Task: estimate the GGA-PBEsol result for monoclinic HfVSe4 [Pc] (+1.5% biaxial strain in the (001) plane).
Answer: average DOS within approximately ±0.4 eV of the Fermi level 0.446 states/eV per atom, spin polarization near the Fermi level 70.18 %, largest atomic spin magnetic moment 1.354 Bohr magnetons, elastic strain energy 3.883 meV per atom and ⟨σ_∥⟩ (tension positive) 1.931 GPa

Q: What does r2SCAN meta-GGA give for orthorhombic Ti2TaPd3Ge3 [Amm2] (+3% biaxial strain in the (100) plane, other dimensions held)?
A: The average DOS within approximately ±0.2 eV of the Fermi level is 0.513 states/eV per atom, the elastic strain energy is 31.63 meV per atom and the ⟨σ_∥⟩ (tension positive) is 10.11 GPa.

Q: What does PET-OMAD-S (machine-learned potential) give for tetragonal In2NAs [P-4m2]?
A: The VRH shear modulus G is 36.07 GPa, the isotropic Young's modulus in the Voigt–Reuss–Hill (VRH) scheme is 94.54 GPa, the single-crystal elastic constant C11 is 150.9 GPa, the single-crystal elastic constant C12 is 35.48 GPa, the single-crystal elastic constant C13 is 62.23 GPa and the single-crystal elastic constant C33 is 126.9 GPa.

Measurements on unstrained K2Te3 (Pnma) find a volume of 38.32 Å³/atom (diffraction).
Task: estimate the GGA-PBEsol result for orthorhombic K2Te3 [Pnma] (+2.25% biaxial strain in the (001) plane).
Answer: mean atomic volume 37.0 Å³ per atom

Q: What does mBJ give for monoclinic MgCdZn4O6 [P2/m] (-0.8% biaxial strain in the (001) plane) (remark: doubtful)?
A: The harmonic average of the effective mass of holes over crystal directions is 0.879 mₑ.

Task: estimate the vdW-DF-cx result for hexagonal MoCr6Co [P-6m2].
Answer: mean atomic volume 11.9 Å³ per atom

When Cu2O (Pn-3m) is measured, the highest zone-centre phonon is 605 cm⁻¹ (cuprite, single crystal, infrared reflectance with Kramers-Kronig transformation).
Task: estimate the r2SCAN meta-GGA result for Cu2O [Pn-3m] (remark: without LO-TO splitting).
Answer: highest-frequency Γ mode without LO–TO splitting 653 1/cm

Q: What does PET-OMat-S (machine-learned potential) give for cubic TaAl2 [Fm-3m]?
A: The lowest optical-branch frequency at the BZ center (negative for an imaginary mode) is 242.5 1/cm.

Q: What does r2SCAN meta-GGA give for cubic Ca2OsH6 [Fm-3m] (+2% biaxial strain in the (110) plane)?
A: The mean atomic volume is 10.8 Å³ per atom.

Q: What does r2SCAN meta-GGA give for YTaO4 [I-4m2] (+1.6% biaxial strain in the (001) plane)?
A: The elastic strain energy is 6.577 meV per atom and the ⟨σ_∥⟩ (tension positive) is 4.579 GPa.

Task: estimate the PBE+U result for rhombohedral La2CrNiO6 [R-3].
Answer: largest atomic spin magnetic moment 1.940 Bohr magnetons

Q: What does HSE03 give for monoclinic YSc2In3N6 [C2/m] (+1.5% biaxial strain in the (010) plane)?
A: The calculated band gap is 2.58 eV.

Experiment gives KNbO3 (orthorhombic perovskite, Amm2) a formation enthalpy of -1336 kJ/mol (powder, 298 K, oxide melt solution calorimetry with thermochemical cycle).
Task: estimate the GGA-PBE result for rhombohedral KNbO3 [R-3] (remark: doubtful: it includes the strain energy of another functional's geometry).
Answer: formation energy -2.54 eV/atom

Task: estimate the GW (G0W0 from PBE) result for trigonal Ga4Se3S [P3m1].
Answer: calculated direct gap E_g,dir 2.082 eV

Q: What does PET-OMat-S (machine-learned potential) give for rock-salt CdO?
A: The VRH shear modulus G is 42.56 GPa, the isotropic Young's modulus in the Voigt–Reuss–Hill (VRH) scheme is 114.4 GPa, the single-crystal elastic constant C11 is 175.2 GPa, the single-crystal elastic constant C12 is 96.39 GPa, the single-crystal elastic constant C44 is 44.79 GPa and the ν_VRH is 0.344.

Q: What does MS2 give for orthorhombic In7AlAs8 [Pmm2]?
A: The mean atomic volume is 27.5 Å³ per atom.